Within PET-OMat-S (machine-learned potential), a (100) slab of orthorhombic BiFeI [#31] (d_slab = 5.6 Å) is found to have a surface energy σ of 0.43 J/m^2. A (010) slab of monoclinic SnCu2Ag [#11] (d_slab = 4.3 Å) was studied in DFT-r2SCAN, where its calculated E_gap equals 0.00 eV. Within SevenNet-l3i5+D3(BJ) (machine-learned potential), the neutral Al vacancy (V_Al) in layered alpha-AlLiO2 (64-atom supercell, referenced to the pure elements) is found to have a defect formation enthalpy ΔH_f of 11.35 eV. A sheet of trigonal Sn2SeS3 [#164] (thickness 1 layer) was studied in DFT (LDA), where its electron effective mass equals 0.33 m_0. hexagonal BiIn2 [#194] was studied in PET-OMat-S (machine-learned potential), where its ΔH_f equals -0.02 eV atom⁻¹. rhombohedral NiCoSi4 [#166] was studied in DFT-PBE, where its cell parameter a equals 3.811 angstrom, its c-axis lattice parameter equals 18.71 angstrom, its D_calc equals 4.869 g/cm³, its mean nearest-neighbor separation equals 2.316 angstrom and its minimum distance between any two atoms equals 2.302 angstrom. The (11-20) surface of CuPt-ordered InAlP2 [R3m] (6.1 Å film) was studied in optB88-vdW, where its calculated smallest valence-to-conduction band gap at the same k-point equals 0.702 eV. In the lab, Al0.5In0.5P (alloy, F-43m) shows a smallest direct gap of 2.69 eV (film, 5 K). Within DFT-PBE, a W dopant on a Ti site (W_Ti) in cubic TiZr3N4 [#221] (1 out of 4) (remark: doubtful) is found to have a DOS within ~0.4 eV of E_F of 0.402 states/eV per atom. Within DFT-PBEsol, a Be dopant on an Al site (Be_Al) in tetragonal AlGaIn2As4 [#82] (1 out of 4) (remark: doubtful) is found to have a ΔE_sub of 1.03 eV. Within DFT-PBEsol, the (001) surface of W2Mo [I4/mmm] (14.2 Å film) is found to have a workfunction of 4.21 eV. Within optB88-vdW, a neutral In-on-Ta antisite (In_Ta) in cubic SnInTa6 [#200] (32-atom supercell, referenced to the pure elements) (remark: doubtful: it includes the strain energy of another functional's geometry) is found to have a defect formation enthalpy ΔH_f of 0.39 eV. A neutral Ga-on-P antisite (Ga_P) in trigonal Ga2PAs [#156] (cell size N_atoms = 36) was studied in DFT-PBEsol, where its average nearest-neighbor outward relaxation at the defect site equals 0.048 angstrom and its displacement d_max of the most displaced host atom equals 0.069 angstrom. A (110) slab of orthorhombic Hg2SSe [#26] (d_slab = 11.0 Å) was studied in revPBE, where its calculated E_gap equals 0.53 eV. Within DFT-PBE, the (10-10) surface of GaVC2 [P63mc] (11.4 Å film) is found to have an ionization potential (IP) of 3.86 eV. BNbO4 [I41/amd] was studied in DFT-PBEsol, where its calculated E_gap equals 2.76 eV. Cl substituting for S (4-fold site) in CuCrS2 [R3m] (1 in 14) was studied in PET-OMat-S (machine-learned potential), where its ΔE_sub equals 0.22 eV. In2AlGaAs3Sb [Pm] was studied in DFT (LDA), where its D_calc equals 5.319 g/cm³, its mean nearest-neighbor separation equals 2.523 angstrom, its cell parameter a equals 7.292 angstrom, its b-axis length equals 4.186 angstrom, its c-axis lattice parameter equals 7.301 angstrom and its lattice parameter β (conventional cell) equals 109.5 °. Within PBE+D3(BJ), trigonal PtSeTe [#156] is found to have a DOS within ~0.2 eV of E_F of 0.335 states/eV per atom. A Ta dopant on a Ti site (Ta_Ti) (site 1 of 2) in monoclinic Ti2ZrHfS8 [#6] (1 out of 4) was studied in DFT-HSE06 (remark: doubtful), where its M_tot per cell equals 0.500 Bohr magnetons and its largest local magnetic moment (spin contribution) equals 0.463 Bohr magnetons. Within PBE0@PBE, monoclinic TaLuLaAsO8 [#8] is found to have a calculated E_gap of 5.10 eV. Within HSE03, LiScO2 [I41/amd] is found to have a calculated widest band gap in the vicinity of the Fermi level of 5.471 eV and a calculated energy gap between occupied and unoccupied states of 5.471 eV. A Si dopant on a Sb site (Si_Sb) (5-fold site) in a sheet of BiSbTe3 (1 out of 6) was studied in DFT-PBEsol, where its cell parameter a equals 4.233 angstrom, its b-axis length equals 23.84 angstrom, its thickness between the outermost atoms equals 3.958 angstrom, its average bond length at the dopant site (5 nearest neighbors) equals 2.822 angstrom and its relative change in area per atom equals -1.279 %. A (100) slab of monoclinic YCeAg2Se4 [#12] (d_slab = 18.5 Å) was studied in DFT-PBEsol, where its surface energy σ equals 0.21 J/m^2. Within DFT-PBEsol, rhombohedral CSi7 [#146] is found to have a DOS within ~0.4 eV of E_F of 0.163 states/eV per atom. Within rVV10, a neutral Se-on-S antisite (Se_S) (next to 3 Mo) in trigonal MoTiS2Se2 [#156] (cell size N_atoms = 24) is found to have an average nearest-neighbor outward relaxation at the defect site of 0.031 angstrom and a displacement d_max of the most displaced host atom of 0.041 angstrom. A (001) film of Au2Sc (about 13 Å thick, with copper in place of the outermost gold) was studied in LDA (VWN) (remark: doubtful), where its DOS within ~0.2 eV of E_F equals 0.681 states/eV per atom. A P dopant on a Te site (P_Te) (next to 1 Cu and 3 Ga) in rhombohedral GaCuTe2 [#160] (x_P = 25%) was studied in DFT-PBEsol, where its DOS within ~0.4 eV of E_F equals 0.266 states/eV per atom. Within PBE+D3, the neutral Ga self-interstitial (Ga_i) in trigonal Ga2InSbAs2 [#156] (cell size N_atoms = 24) is found to have a DOS within ~0.4 eV of E_F of 0.118 states/eV per atom. A (110) slab of tetragonal NiCoFe2 [#123] (d_slab = 6.8 Å) was studied in DFT-PBE (remark: doubtful: it includes the strain energy of another functional's geometry), where its surface energy σ equals 2.49 J/m^2. Within WC, rhombohedral TiRu [#166] is found to have a calculated E_gap of 0.00 eV. Experimentally, TiRu (B2, Pm-3m) has a band gap of 0 eV (a metal, no gap). BaGa2Au3 [P-3m1] was studied in DFT-PBEsol, where its ΔH_f equals -0.49 eV atom⁻¹. Within DFT-PBE, a (001) slab of orthorhombic V2B3 [#63] (d_slab = 8.9 Å) is found to have a mean nearest-neighbor separation of 1.926 angstrom, a separation of the film's two opposite outermost atomic planes of 7.486 angstrom and a minimum distance between any two atoms of 1.700 angstrom.